| formula | symmetry | system | theory | result | experiment |
|---|---|---|---|---|---|
| Cr3Ga | Pm-3n | double counting: fixed, bands: pbesol, kelvin: 600 | PBEsol+DMFT at 600 K with a fixed double counting, paramagnetic | DMFT bandgap E$_g$ in the PM phase 0.0 eV; DMFT mass enhancement 1.83; linear specific-heat coefficient γ (DMFT, per f.u.) 15.5 mJ/(mol K²); long-time μ$_{loc}$ (DMFT) 0.72 μB; instantaneous local moment from dynamical mean-field theory 2.36 μB | - |
| Mn3Pt | P63/mmc | - | r2SCAN+DMFT at 600 K with a fixed double counting, paramagnetic | DMFT bandgap E$_g$ in the PM phase 0.0 eV; largest DMFT instantaneous local moment m$_{inst}$ along the spin quantisation axis 3.67 μB; long-time μ$_{loc}$ (DMFT) 3.49 μB | Mn3Pt (cubic L1_2, Pm-3m): band gap = 0 eV (metallic, no gap) |
| Th$_2$TcCo$_3$ | #12 | double counting: fixed, kelvin: 600 | PBEsol+DMFT at 600 K with a fixed double counting, paramagnetic | DMFT bandgap E$_g$ in the PM phase 0.0 eV; DMFT mass enhancement 1.60; linear specific-heat coefficient γ (DMFT, per f.u.) 47.9 mJ/(mol K²); largest dynamically screened local magnetic moment along a single axis in the paramagnetic phase (DMFT) 0.50 μB; largest DMFT instantaneous local moment m$_{inst}$ along the spin quantisation axis 1.75 μB | - |
| Hf$_2$TiN | #71 | - | PBEsol+DMFT at 600 K with a fixed double counting, paramagnetic | DMFT bandgap E$_g$ in the PM phase 0.0 eV; DMFT mass enhancement 1.09; linear specific-heat coefficient γ (DMFT, per f.u.) 5.3 mJ/(mol K²); largest DMFT instantaneous local moment m$_{inst}$ along the spin quantisation axis 1.54 μB; largest dynamically screened local magnetic moment along a single axis in the paramagnetic phase (DMFT) 0.11 μB | - |
| LaFe$_2$Si$_2$ | #139 | double counting: fixed, bands: r2scan, kelvin: 600 | r2SCAN+DMFT at 600 K with a fixed double counting, paramagnetic | DMFT bandgap E$_g$ in the PM phase 0.0 eV; DMFT mass enhancement 1.30; linear specific-heat coefficient γ (DMFT, per f.u.) 9.0 mJ/(mol K²); largest dynamically screened local magnetic moment along a single axis in the paramagnetic phase (DMFT) 0.21 μB; largest DMFT instantaneous local moment m$_{inst}$ along the spin quantisation axis 1.66 μB | - |
| VMn$_3$ | #71 | double counting: fixed, bands: r2scan, kelvin: 600 | r2SCAN+DMFT at 600 K with a fixed double counting, paramagnetic | DMFT bandgap E$_g$ in the PM phase 0.0 eV; long-time μ$_{loc}$ (DMFT) 1.82 μB; largest DMFT instantaneous local moment m$_{inst}$ along the spin quantisation axis 2.67 μB | - |
| V$_3$Se$_4$ | #176 | double counting: fixed, bands: r2scan, kelvin: 600 | r2SCAN+DMFT at 600 K with a fixed double counting, paramagnetic | DMFT bandgap E$_g$ in the PM phase 0.0 eV; largest dynamically screened local magnetic moment along a single axis in the paramagnetic phase (DMFT) 1.92 μB; largest DMFT instantaneous local moment m$_{inst}$ along the spin quantisation axis 2.45 μB | - |
| Ti$_7$Mn$_8$Sn$_5$ | #119 | - | r2SCAN+DMFT at 600 K with a fixed double counting, paramagnetic | DMFT bandgap E$_g$ in the PM phase 0.0 eV; instantaneous local moment from dynamical mean-field theory 2.74 μB | - |